Calculated properties

Experimentally, Mn3AlC (Pm-3m) has a net moment of 0.72 μB/atom (extrapolated to 0 K, from the saturation magnetisation, on an induction-melted alloy). Mn3AlC [Pm-3m] (-1.6% uniaxial strain along [110]) was studied in DFT (PBEsol), where its total magnetic moment per atom equals 0.79 Bohr magnetons per atom.